DFT results

formula; symmetry; case; theory; remark; G0W0-corrected r2SCAN minimum direct band gap [eV]; lowest direct bandgap relative to the fundamental bandgap (one-shot GW from r2SCAN) [eV]; observed
Na5ErMo4O16; I41/a; -; G0W0 from r²SCAN; 4f levels left out; 6.45; 0.00; -
AlTiPN4; R3; start: r²SCAN; G0W0 from r²SCAN; -; 3.69; 0.08; -
CdRh2S4; Fd-3m; start: r²SCAN; G0W0 from r²SCAN; -; 1.67; 0.09; -
Be24C9N4; I4/m; start: r²SCAN; G0W0 from r²SCAN; -; 2.89; 0.00; -
Al4Ge3O12; P21212; start: r²SCAN; G0W0 from r²SCAN; -; 6.51; 0.00; -
KAlF4; P4/mbm; -; G0W0 from r²SCAN; -; 12.57; 0.03; -
Al2Te2Se; Cmc21; start: r²SCAN; G0W0 from r²SCAN; -; 3.00; 0.00; -
orthorhombic perovskite CdHfO3; -; start: r²SCAN; G0W0 from r²SCAN; -; 4.29; 0.00; -
Rb4Nb4SbO6(B2O5)3(BO3); P1; start: r²SCAN; G0W0 from r²SCAN; -; 5.63; 0.03; -
galena (PbS); Fm-3m; start: r²SCAN; G0W0 from r²SCAN; -; 0.92; 0.00; smallest direct gap 0.41 eV (rocksalt, 300 K)
Ba3SnSi3Se; Cc; start: r²SCAN; G0W0 from r²SCAN; -; 1.30; 0.00; -
AcTaO4; I41/a; -; G0W0 from r²SCAN; -; 7.08; 0.00; -
SnGeSe4; I-4; start: r²SCAN; G0W0 from r²SCAN; -; 2.53; 0.00; -
orthorhombic Sb2O3; Pccn; start: r²SCAN; G0W0 from r²SCAN; -; 3.83; 0.00; optical gap 3.32 eV (taking the transition as direct, at an unstated temperature, by diffuse reflectance, on a powder)
Si4B4O7N4H2; Pm; start: r²SCAN; G0W0 from r²SCAN; -; 7.48; 0.21; -
zircon (ZrSiO4); -; start: r²SCAN; G0W0 from r²SCAN; -; 7.59; 0.28; -